First-principles data

| formula | symmetry | measured | functional | volume [Å³ per atom] |
|---|---|---|---|---|
| Y3PTe2 | C2/m | - | r²SCAN+rVV10 | 26.8 |
| FeRu4Ga3 | P4/mmm | - | r²SCAN | 13.3 |
| Cs2PtI2Cl4 | I4/mmm | - | r²SCAN+rVV10 | 31.9 |
| CaAgIn3 | I4mm | - | r²SCAN | 25.4 |
| La2Ir3Al | R-3m | - | r²SCAN | 19.2 |
| SrCa2SnN | P4/mmm | - | r²SCAN+rVV10 | 24.9 |
| La3Au2In | P4/mmm | - | r²SCAN | 28.1 |
| Sc7Sb2Te2 | Imm2 | - | r²SCAN | 23.9 |
| Y3MnCo3 | C2/m | - | r²SCAN | 19.6 |
| ErPt4In | F-43m | - | r²SCAN | 18.0 |
| Y2AgZn16 | R3m | - | r²SCAN | 15.6 |
| Zr5Ga3O | P63/mcm | - | r²SCAN | 17.8 |
| ZrCoRhGa | F-43m | - | r²SCAN | 14.9 |
| ordered In0.5Al0.5 | P21/m | - | r²SCAN | 21.2 |
| K2MgFeCl6 | C2/m | - | r²SCAN+U | 24.1 |
| Ti3Ta3N | Fd-3m | - | r²SCAN | 15.7 |
| Sc3Pt2 | R-3 | - | r²SCAN | 20.2 |
| Bi2ZnZrO6 | R3 | - | r²SCAN | 13.8 |
| K2PuW3O12 | R-3m | - | r²SCAN+U | 16.2 |
| TlCuScCl6 | C2 | - | r²SCAN+U+rVV10 | 27.0 |
| Ba3Yb2MoO9 | P-3m1 | - | r²SCAN | 15.0 |
| CsNdGeI6 | P312 | - | r²SCAN+rVV10 | 48.4 |
| HfNbSn4 | I4/mcm | - | r²SCAN | 23.7 |
| C8H8O3 | Cc | volume = 9.93 Å³/atom (298 K, diffraction) | r²SCAN+rVV10 | 9.0 |